DFT results

AgRuF7 (C2/m) | r²SCAN | formation energy from the elements: -1.7 eV/atom
Cs2MnMoF6 (P2/c) | r2SCAN+U | formation energy from the elements: -2.7 eV/atom
orthorhombic hafnium niobium oxide Hf₄Nb₂O₁₃ (Ima2, orthorhombic) | r2SCANh | formation energy from the elements: -3.5 eV/atom
RbAlAsH (P3m1) | r²SCAN | formation energy from the elements: -0.6 eV/atom
triclinic MoAgO₂F₄ (P1̄, triclinic) | r2SCAN+U | formation energy from the elements: -1.9 eV/atom
monoclinic silver zinc indium sulfide AgZn₂InS₄ (Pc, monoclinic) | r²SCAN | formation energy from the elements: -0.8 eV/atom
trigonal Bi₄GeTe₇ (P3̄m1, trigonal) | rev-vdW-DF2 | formation energy from the elements: -0.2 eV/atom [observed: formation enthalpy -191 kJ/mol, or -0.165 eV/atom (quantitative DTA)]
Na2SrBi2O5 (P1) | r2SCAN+rVV10 | formation energy from the elements: -1.8 eV/atom
LaMnGeH (P4/nmm) | r²SCAN | formation energy from the elements: -0.8 eV/atom
cubic Cs₃GeF₇ (Pm3̄m, cubic) | r2SCAN+rVV10 | formation energy from the elements: -3.0 eV/atom
tetragonal ordered BiOI₀.₅Cl₀.₅ (P4mm, tetragonal) | r2SCAN+rVV10 | formation energy from the elements: -1.3 eV/atom
hexagonal yttrium zirconium nickel arsenide Y₅Zr₃Ni₁₆As₁₂ (P6̄2m, hexagonal) | r²SCAN | formation energy from the elements: -0.9 eV/atom
orthorhombic potassium copper telluride KCu₂Te₂ (Pnnm, orthorhombic) | r2SCAN+rVV10 | formation energy from the elements: -0.3 eV/atom
tetragonal Ba₂Na₂OTe₂ (P4/nmm, tetragonal) | r2SCAN+rVV10 | formation energy from the elements: -1.9 eV/atom
trigonal VCrAs₂O₆ (P3̄1c, trigonal) | r2SCAN+rVV10 | formation energy from the elements: -2.0 eV/atom
rhombohedral nickel bismuth selenide Ni₃Bi₂Se₂ (R3̄m, rhombohedral) | r²SCAN | formation energy from the elements: -0.2 eV/atom
rhombohedral sodium barium oxide Na₉Ba₄O (R3, rhombohedral) | GGA-PBEsol | formation energy from the elements: -0.4 eV/atom
hexagonal potassium lithium beryllium fluoride KLiBeF₄ (P6₃, hexagonal) | GGA-PBE | formation energy from the elements: -3.1 eV/atom
tetragonal MoLiN₂F₄ (I4̄, tetragonal) | r²SCAN | formation energy from the elements: -2.0 eV/atom
orthorhombic CaB₂O₂F₄ (Fdd2, orthorhombic) | GGA-PBE | formation energy from the elements: -3.0 eV/atom
cubic barium scandium iridium oxide Ba₂ScIrO₆ (Fm3̄m, cubic) | GGA-PBE | formation energy from the elements: -2.4 eV/atom
tetragonal strontium rhodium silicide SrRh₂Si₂ (I4/mmm, tetragonal) | r²SCAN | formation energy from the elements: -1.0 eV/atom
orthorhombic chromium chloride CrCl₂ (Pnnm, orthorhombic) | r²SCAN | formation energy from the elements: -1.4 eV/atom [observed: formation enthalpy -94.5 kcal/mol (orthorhombic, 298 K)]
Ra5Ag2O9 (I4/mmm) | r²SCAN | formation energy from the elements: -1.8 eV/atom
monoclinic Mn₂Na₃O₂S₂ (C2, monoclinic) | r²SCAN | formation energy from the elements: -1.5 eV/atom
rhombohedral iron nickel silicide Fe₃Ni₃Si₂ (R3m, rhombohedral) | r²SCAN | formation energy from the elements: -0.3 eV/atom
orthorhombic manganese phosphide Mn₂P (Pnma, orthorhombic) | r²SCAN | formation energy from the elements: -0.6 eV/atom
monoclinic Ag₂IrO₆As (C2/m, monoclinic) | r²SCAN | formation energy from the elements: -0.7 eV/atom
orthorhombic potassium scandium titanium oxide KScTi₂O₆ (Pmc2₁, orthorhombic) | r²SCAN | formation energy from the elements: -3.2 eV/atom
rhombohedral intermetallic PrAg₄Zn (R3m, rhombohedral) | r²SCAN | formation energy from the elements: -0.2 eV/atom
tetragonal strontium titanium molybdenum oxide Sr₂TiMoO₆ (I4/m, tetragonal) | r2SCAN+U | formation energy from the elements: -3.0 eV/atom
orthorhombic CaSiB₃ (Cmmm, orthorhombic) | r²SCAN | formation energy from the elements: -0.4 eV/atom